rhombohedral MnCo2Zn4 (space group No. 166) was studied in LDA+SOC, where its net magnetic moment equals 0.56 μB per atom.
K2NaInI4 (space group P2/m) was studied in TPSSh, where its calculated smallest direct gap equals 3.575 eV.
As measured, HgCdC4N4S4 (I-4) has a highest zone-centre phonon of 2120 cm⁻¹ (FTIR absorption). tetragonal HgCdC4N4S4 (space group No. 82) was studied in r2SCAN meta-GGA (remark: without LO-TO splitting), where its highest zone-center phonon frequency equals 2202 cm⁻¹.
cubic BaSrNb2O6 (space group No. 225) was studied in RPA@r²SCAN, where its formation energy equals -3.04 eV per atom.